Simulation summary

Ge₃ZrHf₂O₉ (P4/mmm) by MACE-MPA-0 (machine-learned potential) → energy of formation -2.23 eV/atom
willemite-II Si3N4 (I-43d) by DFT (PBEsol) → density 3.462 g/cm³, mean distance to the nearest neighbour 1.748 Å, lattice constant a 6.457 Å, mean distance from the Si site to its 4 nearest neighbours 1.748 Å; vs observed: Si3N4 (phase not stated): density 3.2 g/cm³ (fiber)
ZnMg₂O₃ (P3̄m1), (0001) in-plane biaxial strain of +2%, no out-of-plane cell relaxation by PET-OMat-S (machine-learned potential) → energy relative to the unstrained cell 8.994 meV/atom, mean in-plane stress, positive in tension 7.057 GPa
CuScPCl (R3m), on the lattice of CuScAsCl by DFT-LDA → calculated band gap 0.00 eV
InSbSe₃, two-dimensional structure by DFT (PBEsol) (remark: doubtful) → electron affinity 4.62 eV
Pb2SnTiO6 (I4/m) by MACE-MPA-0 (machine-learned potential) → lowest optical phonon at the zone centre (negative if imaginary) -67.75 cm⁻¹
GaAlAsSb (P3m1), +5.4% shear strain between [1-100] and [0001] by optB88-vdW → energy relative to the unstrained cell 6.356 meV/atom, shear stress 1.375 GPa
In (I41/amd) by DFT (PBE) (remark: doubtful) → volume 28.7 Å³/atom; vs observed: In (I4/mmm): volume 25.49 Å³/atom (diffraction)
TaNb2P3 (Imm2) by PET-OMat-S (machine-learned potential) → shear modulus (Hill average) 110.0 GPa, Young's modulus (Hill average) 276.6 GPa
FePSe₃ (C2/m) by rev-vdW-DF2 → mean distance from the Se site to its first shell of neighbours 2.351 Å
Sn₈AuPd (C222), -1.5% equibiaxial strain in (001) by MACE-MPA-0 (machine-learned potential) → energy relative to the unstrained cell 2.949 meV/atom, mean in-plane stress, positive in tension -1.268 GPa
Sn₂Au₃Ni₃ (Pm) by PET-OMat-S (machine-learned potential) → energy of formation -0.05 eV/atom
wurtzite GaP, sheared by +2.4% between the [112̄0] and [0001] axes by HSE06@PBE → calculated band gap 2.00 eV; vs observed: GaP (P63mc): band gap 2.19 eV (nanostructure, film, 10 K, photoluminescence excitation)
PbCo₄Fe₂Si (R3̄m), +1% equibiaxial strain in (0001) by DFT (PBE) → strain normal to the (0001) plane -1.222 %
Pb2SiGe3 (P3m1), +2% biaxial strain in the (0001) plane by DFT (PBE) → strain normal to the (0001) plane -1.350 %
cubic SnBaO₃ (Pm3̄m), relaxed from P4mm by DFT (PBE) (remark: doubtful: it includes the strain energy of another functional's geometry) → energy relative to the Pm-3m structure -0.01 meV/atom